* Ru2Co3, film, in (100) orientation,, about 11 Å thick ({211} on the underlying cubic axes), with Ag for the outermost Ru: r2SCAN magnetic moment 1.28 μB/atom
* CrIrGa2 (space group Fm-3m), (110) surface, 10.7 Å film: MS-B86bl (remark: doubtful: it includes the strain energy of another functional's geometry) γ_surf 1.14 J/m^2
* monoclinic BaBiO3 (space group C2/m): r2SCAN lattice constant a 10.65 Å, b 6.156 Å, lattice parameter c 6.214 Å, angle β between the conventional lattice vectors a and c 125.3 °; vs lab value: a = 6.182, b = 6.136, c = 8.663 Å (monoclinic distorted perovskite, ceramic, 300 K, X-ray powder diffraction, on the paper's own axes)
* WMo2O8 (space group P-3m1): r2SCAN+rVV10 volume 15.1 Å³/atom
* K3BAs2 (space group C2/c), Te substituting for As, 1 in 8: HSE06 lattice constant a 9.725 Å, b 9.280 Å, lattice parameter c 9.218 Å, average distance from the dopant site to its nearest neighbor 2.203 Å, per-atom volume change ΔV/V0 2.077 %
* Zn7Al (space group Fm-3m): r2SCAN DOS near EF (about ±0.4 eV) 0.294 states/eV per atom
* HfS2Cl2 (space group C2/m), 2D slab, 1 layer: optB86b-vdW (remark: doubtful: it includes the strain energy of another functional's geometry) formation energy per atom -1.52 eV per atom
* La3PAs2 (space group Immm), (001) surface, 6.4 Å film: LDA DOS near EF (about ±0.2 eV) 0.598 states/eV per atom
* Zr5Sb3Se (space group P6_3/mcm), neutral Se_i center, 36-atom cell: r2SCAN+SOC DOS near EF (about ±0.4 eV) 0.534 states/eV per atom
* Y6AlSb2 (space group P-62m): r2SCAN DOS near EF (about ±0.4 eV) 1.203 states/eV per atom
* CaIn3Bi2 (space group C2/c), (001) surface, 13.2 Å film: r2SCAN ⟨dNN⟩ 3.098 Å, height difference between the highest and lowest nuclei in the film 11.71 Å, minimum interatomic distance 2.947 Å
* RhPt3Zn4 (space group P4/mmm), Pd_Pt center (site 2 of 3), 16.7% Pd: HSE06 DOS near EF (about ±0.4 eV) 0.163 states/eV per atom
* Nb5Se4 (space group I4/m), Re_Nb center (7-fold site), 1 in 15: r2SCAN+rVV10 DOS near EF (about ±0.4 eV) 0.547 states/eV per atom
* LiSrP (space group P-6m2), (11-20) surface, 6.4 Å film: r2SCAN conduction band minimum below the vacuum level 2.78 eV
* KLiSeO4 (space group Imm2): RS-DDH theoretical band-gap energy 8.56 eV
* La4Cs4SeS3Te4 (space group R3m): PBEsol static dielectric constant 13.3
* Co2Ag2Cu (space group R3m), (11-20) surface, 8.0 Å film: vdW-DF-C09 work function Φ 4.12 eV
* Pt5PdGe2Si (space group Amm2), (010) surface, 17.1 Å film: HSE06 (remark: doubtful: it includes the strain energy of another functional's geometry) γ_surf 1.47 J/m^2
* TiPt2Ga (space group P6_3/mmc): r2SCAN lattice constant a 4.212 Å, lattice parameter c 8.344 Å, mass density 13.15 g/cm³, ⟨dNN⟩ 2.601 Å, minimum interatomic distance 2.542 Å
* CdHg4SSe4 (space group Imm2), neutral Se vacancy (site 3 of 4), 30-atom cell, from the pure elements: PET-OMAD-S (machine-learned potential) energy of formation 1.77 eV
* NaBaHfNbO6 (space group F-43m), Ta_Nb center, 1 in 4: r2SCAN lattice constant a 8.131 Å, mean dopant–neighbour distance over the 6 closest atoms 1.994 Å, per-atom volume change ΔV/V0 0.043 %
* TiTa2V3C3 (space group P3m1), W substituting for V (site 1 of 3), 1 in 12: PBEsol DOS near EF (about ±0.4 eV) 0.632 states/eV per atom
* InGa7Te2Se6 (space group P3m1), neutral In_i center, 48-atom cell, from the pure elements: rVV10 energy of formation 1.21 eV
* LaFeSi3 (space group I4mm): PBEsol DOS near EF (about ±0.2 eV) 0.442 states/eV per atom, GH 75.36 GPa, polycrystalline Young's modulus (Hill) 187.7 GPa, elastic stiffness c11 219.9 GPa, elastic stiffness c12 62.62 GPa, elastic stiffness c13 80.80 GPa
* YIn7 (space group Fm-3m), Tl_In center (next to 10 In and 2 Y), 1 in 28: r2SCAN+SOC DOS near EF (about ±0.4 eV) 0.464 states/eV per atom
* In4BiTe2 (space group I4_1/amd), S_Te center, 1 in 8: LDA theoretical HOMO-LUMO energy gap ΔEHL 0.000 eV
* LiBa2AlS4 (space group P21/m): optB88-vdW electron band mass 0.47 m0
* CaY8 (space group I4/mmm): PET-MAD-S 1.6 (machine-learned potential) GH 15.82 GPa, polycrystalline Young's modulus (Hill) 40.84 GPa, elastic stiffness c11 58.06 GPa, elastic stiffness c12 12.36 GPa, elastic stiffness c13 26.96 GPa, elastic stiffness c33 44.26 GPa
* Y2Fe3Si (space group P6_3/mmc), (10-10) surface, 13.2 Å film: PBEsol γ_surf 1.70 J/m^2
* ZrAu2, film, in (110) orientation,, about 10 Å thick, with Cd for the outermost Au: vdW-DF-cx theoretical band-gap energy 0.00 eV
* BeCdGe2As4 (space group I-4), In_Cd center, 1 in 5: r2SCAN substitution energy E_sub 0.33 eV
* TaMoS4 (space group R3m), neutral Va_S center (site 2 of 4), 24-atom cell, from the pure elements: HSE06+D3(BJ) (remark: doubtful: it includes the strain energy of another functional's geometry) energy of formation 3.30 eV